Simulation summary

trigonal AlGa2AsSb2 (space group P3m1, No. 156)
functional: SCAN
theoretical energy gap: 0.0 eV

hcp metallic silver(0001) surface, 7.3 Å film
functional: PBE+SOC
theoretical energy gap: 0.0 eV
experiment: bulk Ag (Fm-3m): band gap = 0 eV (a metal, no gap)

rhombohedral AlH3 (aluminum trihydride) (space group R-3c, No. 167), (11-20) face, 9.0 Å film
functional: HSE06@PBE
remark: doubtful: the step to a band edge, which was taken from another method's bands, may not hold here
theoretical energy gap: 3.0 eV
experiment: bulk AlH3 (R-3c): optical gap = 3.72 eV (powder, UV-vis diffuse reflectance absorption edge)

cubic Ga4As3N (space group P-43m, No. 215)
functional: RPBE
theoretical energy gap: 0.0 eV

Cu3Al4 (space group C2/m), (100) surface, 17.4 Å film
functional: DFT-PBE
theoretical energy gap: 0.0 eV

rhombohedral AgLaF4(11-20) surface (space group R-3m, No. 166), 4.1 Å film
functional: HSE06@PBE
theoretical energy gap: 5.5 eV

Sc2BiSbSe4Te2 (space group Cm), sheet, 1 layer
functional: DFT-HSE06
theoretical energy gap: 1.9 eV

AlBN2, (11-20) film, about 7 Å thick (on the ordered crystal's own axes), with In for the outermost Al
functional: DFT-PBE
theoretical energy gap: 0.7 eV